Calculated properties

| crystal | symmetry | case | functional | remark | volume per atom [Å³ per atom] | experiment |
|---|---|---|---|---|---|---|
| B4 zinc(II) oxide | - | +3.6% biaxial strain in the (0001) plane | PET-MAD-S 1.6 (machine-learned potential) | - | 12.2 | unstrained ZnO (P63mc): volume 11.90 Å³/atom (293 K, diffraction) |
| tetragonal CaPd₂Si₂ | I4/mmm | - | DFT (r2SCAN) | - | 17.4 | - |
| Nb₂AlC MAX phase | - | at 6 GPa | DFT (r2SCAN) | - | 14.1 | - |
| BaAlSiH | P3m1 | - | PET-OMAD-S (machine-learned potential) | - | 20.4 | - |
| trigonal LaYO₃ (lanthanum yttriate) | P3m1 | - | DFT-PBE | - | 15.2 | - |
| rhombohedral TiTaGe₂ | R3̄m | - | DFT-PBEsol | - | 17.1 | - |
| tetragonal B₂NAs | P4̄m2 | +2% biaxial strain in the (001) plane | GFN1-xTB (tight binding) | - | 9.8 | - |
| rock-salt lead(II) selenide | - | - | DFT (LDA) | - | 27.5 | volume 28.71 Å³/atom (diffraction) |
| GaAl2P2As | P3m1 | - | GFN1-xTB (tight binding) | - | 21.9 | - |
| LiCu2Al | Fm-3m | - | DFT (LDA) | - | 11.9 | - |
| hexagonal CuAl | P6₃/mmc | - | DFT-PBEsol | - | 13.3 | CuAl (C2/m): volume 14.03 Å³/atom (diffraction) |
| rutile osmium(IV) oxide | - | -3% biaxial strain in the (110) plane | DFT-PBEsol | - | 10.1 | unstrained OsO2 (P42/mnm): volume 10.75 Å³/atom (diffraction) |
| Ti₂InC MAX phase | - | - | PET-MAD-S 1.6 (machine-learned potential) | - | 15.0 | - |
| tetragonal SrAgTeF | P4/nmm | - | DFT-PBEsol | - | 21.8 | - |
| tetragonal InAl₃P₂As₂ | P4̄m2 | - | PBE+D3(BJ) | - | 22.7 | - |
| rhombohedral AlBNAs | R3m | +0.8% biaxial strain in the (10-10) plane | PBEsol+D3 | - | 12.4 | - |
| wurtzite GaN | P63mc | - | GFN1-xTB (tight binding) | - | 13.0 | volume 11.52 Å³/atom (diffraction) |
| tetragonal TaP (tantalum monophosphide) | I4₁md | at 2 GPa | PET-OMAD-S (machine-learned potential) | - | 15.3 | - |
| orthorhombic PtCu₃ | Pmmm | - | EAM (force field) | doubtful: it relaxed to a cell whose proportions differ from the given one's by over 8% | 11.9 | - |
| cubic YPtP | F4̄3m | - | DFT-PBEsol | - | 20.1 | - |
| InTe | Fm-3m | at 1.5 GPa | DFT (r2SCAN) | - | 29.3 | InTe (Fm-3m) at ambient pressure: volume 29.22 Å³/atom (diffraction) |
| CuAu-ordered In₀.₅Ga₀.₅Sb | P4̄m2 | - | DFT-PBEsol | - | 31.6 | - |
| 9R metallic lithium | - | - | MEAM (force field) | - | 21.3 | volume 21.06 Å³/atom (20 K, diffraction) |
| tetragonal ZrTaC₂ | P4/mmm | - | MACE-MPA-0 (machine-learned potential) | - | 12.1 | - |
| Laves phase KBi₂ | - | - | DFT-PBEsol | - | 34.7 | - |
| cubic NbRuSi | F4̄3m | - | DFT (r2SCAN) | - | 17.2 | - |
| cubic ordered Zn₀.₇₅Cd₀.₂₅Te | P4̄3m | - | Stillinger-Weber (force field) | - | 29.7 | - |
| wurtzite boron monophosphide | P6₃mc | - | DFT-PBEsol | - | 11.5 | BP (F-43m): volume 11.77 Å³/atom (diffraction) |
| Ti2AlC MAX phase | P63/mmc | +1% biaxial strain in the (0001) plane | DFT (LDA) | - | 13.5 | - |
| perovskite Ti₃AlC | - | - | PET-MAD-S 1.6 (machine-learned potential) | - | 14.5 | - |
| wurtzite aluminium nitride | P6₃mc | - | DFT (LDA) | - | 10.3 | volume 10.43 Å³/atom (diffraction) |
| rhombohedral ordered In₀.₅Ga₀.₅N | R3̄m | +2% uniaxial strain along [0001] | SevenNet-l3i5 (machine-learned potential) | - | 11.5 | - |